First-principles data

| crystal | symmetry | system | observed | theory | remark | result |
|---|---|---|---|---|---|---|
| VPSe | Immm | - | - | hybrid DFT (HSE06) | - | largest atomic spin magnetic moment 1.091 μ_B |
| Pu₂O₂S | P3̄m1 | under uniaxial strain of +0.8% in the [0001] direction | - | PBEsol+U+SOC | - | largest atomic spin magnetic moment 4.623 μ_B; max. abs. orbital moment on a single atom 2.652 μ_B |
| alpha-Fe2O3 | R-3c | - | ordered moment = 4.9 μB (α, for Fe, 4.2 K) | HLE17 | - | largest atomic spin magnetic moment 4.052 μ_B |
| C8H5NiS5 | P21 | at 6 GPa | - | r²SCAN+D3(BJ) | - | largest atomic spin magnetic moment 0.449 μ_B |
| CdMnGe | P4/nmm | lattice parameters set to CdMnSi values | - | DFT (r2SCAN) | doubtful | largest atomic spin magnetic moment 3.120 μ_B |
| K₂MnGeF₆ | R3̄ | (0001)-plane biaxial strain: -2% | - | PBEsol+U+SOC | - | largest atomic spin magnetic moment 4.690 μ_B; max. abs. orbital moment on a single atom 0.002 μ_B |
| Sr₂UCu₂S₅ | C2/m | - | - | DFT (r2SCAN) | - | largest atomic spin magnetic moment 2.083 μ_B |
| FePb₂TaO₆ | I4/m | - | FePb2TaO6 (alloy, R3m): ordered moment = 3.08 μB (for Fe, 10 K, neutron powder diffraction) | DFT (PBEsol) | not the ground state | largest atomic spin magnetic moment 3.920 μ_B |
| CdMnSSe | Pmm2 | - | - | PBE0 | - | largest atomic spin magnetic moment 4.503 μ_B |
| LaCrCl₂F₄ | I4/mmm | (001)-plane biaxial strain: -1% | - | DFT (LDA) | - | largest atomic spin magnetic moment 2.946 μ_B |
| CoNi₇Si₂ | I4/mmm | - | - | MS0 | not the ground state | largest atomic spin magnetic moment 1.914 μ_B |
| Mn₆SSeTe₄ | P3m1 | - | - | hybrid DFT (HSE06) | - | largest atomic spin magnetic moment 4.578 μ_B |
| Mg₂Pt₉Ir | P4/mmm | - | - | TM | doubtful | largest atomic spin magnetic moment 0.001 μ_B |
| SrCu₂AsF₈ | P1̄ | - | - | hybrid DFT (HSE06) | - | largest atomic spin magnetic moment 0.439 μ_B |
| CrCdO₆I | P3̄1c | spin-polarized, FM | - | TASK | - | largest atomic spin magnetic moment 3.010 μ_B |
| Mn₂CoInN | P4/mmm | (001)-plane biaxial strain: -1% | - | hybrid DFT (HSE06) | - | largest atomic spin magnetic moment 3.366 μ_B |